Computed values

formula & symmetry & case & theory & remark & result & experiment \\
\hline
akimotoite (MgSiO₃) & - & +3% biaxial (0001) strain at constant perpendicular cell length & HSE06@PBE & - & theoretical direct band gap 7.196 eV & unstrained MgSiO3 (enstatite, Pbca): band gap 8.8 eV (300 K, normal-incidence specular reflectance) \\
ZrN & #194 & - & r2SCAN & doubtful & average Fermi velocity 4.651 10⁵ m/s & - \\
Al3PAs2 & C222 & - & PET-OMat-S (machine-learned potential) & - & V/N 23 Å^3/atom & - \\
BiSbSeTe₂ & - & two-dimensional (2D) nanosheet & r2SCAN & - & electron affinity χ 4.5 eV & - \\
MgGa2GeN4 & I-4 & - & PET-OMat-S (machine-learned potential) & - & minimum optical phonon frequency ω_min at the Γ point (imaginary modes negative) 196.9 cm⁻¹ & - \\
CaMgSn₂ & #123 & - & PBE & - & D_calc 4.835 g/cc; mean nearest-neighbour distance 3.286 Å; length of lattice vector a 4.811 Å; c-axis length 4.478 Å; average nearest-neighbor distance at the 12-coordinate Mg site 3.325 Å & - \\
B7N6As & I-4m2 & - & GFN1-xTB (tight binding) & - & DOS within ~0.4 eV of E_F 0.116 states/eV per atom & - \\
wurtzite ZnO & - & +0.5% [112̄0] uniaxial strain & PET-MAD-S 1.6 (machine-learned potential) & - & V/N 12 Å^3/atom & unstrained ZnO (P63mc): volume 11.80 Å³/atom (diffraction) \\
BeZnSeTe & #156 & - & MACE-MPA-0 (machine-learned potential) & - & bulk elastic modulus 57 GPa & - \\
Bi3SbSe3Te3 & Cm & +3% biaxial strain in the (001) plane, other dimensions held & r2SCAN & - & theoretical direct band gap 0.828 eV & - \\
HfNbCN & R3m & -1.5% uniaxial strain along [0001] & PBE & - & DOS within ~0.2 eV of E_F 0.339 states/eV per atom; average Fermi velocity 6.586 10⁵ m/s; E_strained − E_unstrained 3.020 meV/atom; axial stress under uniaxial loading (tensile positive) -5.482 GPa & - \\
hcp Ni & - & - & r2SCAN & - & DOS within ~0.2 eV of E_F 1.488 states/eV per atom; average Fermi velocity 2.771 10⁵ m/s; spin polarization near the Fermi level -80.94 %; maximum local spin moment 0.813 μ_B & Ni (Fm-3m): ordered moment 0.6 μB (for Ni, reduced to saturation at 0 K) \\